Formula; Space group; System; Functional; Result; observed
B8 magnesium telluride; -; -1.5% (11-20) biaxial strain; PBEsol; calculated smallest direct gap 1.918 eV; unstrained MgTe (F-43m): band gap = 3.5 eV (quoted in the Experimental column of Table 1)
Zn4SeTe3; R3m; -; HISS; "calculated smallest direct gap 1.953 eV; hole mass (harmonic mean over directions) 0.267 m_e"; -
tetragonal CuGaSnTe4; I-4, #82; -; evGW@r2SCAN; calculated smallest direct gap 1.245 eV; -
Pb2HgZn3Te6; P3m1; -; HSE06; calculated smallest direct gap 1.120 eV; -
In2PdClBr3; Amm2; -; HSE06; calculated smallest direct gap 1.654 eV; -
rhombohedral LaBiSc2O6; R3, #146; -; CAM-B3LYP+SOC; "calculated smallest direct gap 6.816 eV; shear modulus (Hill average) 63.36 GPa; Young's modulus (Hill average) 159.8 GPa; elastic constant C11 247.3 GPa; elastic constant C12 109.7 GPa; elastic constant C13 51.34 GPa"; -
orthorhombic Ba2Y2AgAuSe2Te4; Amm2, #38; -; r2SCAN; calculated smallest direct gap 1.495 eV; -
orthorhombic KSrI3; Cmcm, #63; -; sX-LDA; calculated smallest direct gap 4.199 eV; -